Simulation summary

cubic strontium fluoride by optB88-vdW => a-axis length 5.815 Å [experimental value: a = 5.8 Å]
platinum manganese (MnPt) (P4/mmm, No. 123) by OFR2 => a-axis length 2.781 Å, length of lattice vector c 3.663 Å [experimental value: a = 2.83 Å (β', CuAu I type (L1_0), primitive tetragonal cell)]
cesium arsenide (Cs3As) (P63cm, No. 185) by revPBE+D3 => a-axis length 10.888 Å, length of lattice vector c 11.256 Å [experimental value: a = 10.783, c = 11.147 Å (293 K, diffraction)]
Rb4Ge(P2Se6)2 (Pca21) by vdW-DF3-opt2 => a-axis length 14.092 Å, unit-cell parameter b 7.191 Å, length of lattice vector c 24.214 Å [experimental value: a = 14.188, b = 7.357, c = 24.291 Å (293 K, diffraction, on the paper's own axes)]
Heusler Ni2VSn by DFT-PBE => a-axis length 6.059 Å [experimental value: a = 6.04 Å (L2_1)]
manganese aluminate spinel (Fd-3m, No. 227) by optB88-vdW => a-axis length 8.241 Å [experimental value: a = 8.21 Å (cubic normal spinel, 300 K, powder X-ray diffraction)]
Fe2(SeO3)3 (P63/m) by r2SCAN+rVV10 => a-axis length 7.804 Å, length of lattice vector c 7.318 Å [experimental value: a = 7.872, c = 7.326 Å (single crystal, single-crystal X-ray diffraction)]
SrAuSi3 (I4mm) by rVV10 => a-axis length 4.497 Å, length of lattice vector c 9.982 Å [experimental value: a = 4.409, c = 9.947 Å]
YMnO3 (P63cm) by revPBE => a-axis length 6.199 Å, length of lattice vector c 11.556 Å [experimental value: a = 6.141, c = 11.4 Å (hexagonal)]
ZnSc2S4 (Fd-3m) by r2SCAN+rVV10 => a-axis length 10.456 Å [experimental value: a = 10.483 Å (spinel)]
ytterbium arsenide (YbAs) (Fm-3m, No. 225) by HSE06+D3 => a-axis length 5.680 Å [experimental value: a = 5.698 Å (NaCl type)]
EuO (Fm-3m) by PBE+D3 => a-axis length 5.012 Å [experimental value: a = 5.141 Å]
cubic potassium tantalate by revTPSS => a-axis length 4.003 Å [experimental value: a = 3.99 Å (cubic perovskite, 298 K)]
orthorhombic OsB2 (Pmmn) by revTPSS => a-axis length 2.853 Å, unit-cell parameter b 4.662 Å, length of lattice vector c 4.072 Å [experimental value: a = 2.872, b = 4.684, c = 4.076 Å (diffraction, on the paper's own axes)]
A15 V3Ir (Pm-3n) by r2SCAN+rVV10 => a-axis length 4.745 Å [experimental value: a = 4.79 Å (A15)]
NaAlGe (P4/nmm, No. 129) by r2SCAN+rVV10 => a-axis length 4.134 Å, length of lattice vector c 7.320 Å [experimental value: a = 4.163, c = 7.415 Å (anti-PbFCl type, single crystal, single-crystal XRD)]